MGGAC gives AlB2-type terbium diboride a density of states within about 0.2 eV of the Fermi energy of 0.443 states/eV per atom, a Fermi-surface average of vF of 3.945 10⁵ m/s, a spin polarization near EF of -47.32 % and a maximum site-projected spin moment of 6.106 μ_B. Experimentally, it has an ordered moment of 8.3 μB (for Tb, 5 K, neutron powder diffraction). HLE17 gives the (001) O4Sr2Tc surface (space group I4/mmm, no. 139) (12.8 Å thick layer) a density of states within about 0.2 eV of the Fermi energy of 0.386 states/eV per atom. r²SCAN+rVV10 predicts that the (100) face of LiO3 (lithium ozonide) (space group Imm2, no. 44) (8.2 Å thick layer) has a density of states within about 0.2 eV of the Fermi energy of 0.403 states/eV per atom. PBEsol gives the (110) surface of Hf5MnRh4 (space group P4/mmm) (9.0 Å film) (remark: doubtful) a density of states within about 0.2 eV of the Fermi energy of 0.717 states/eV per atom.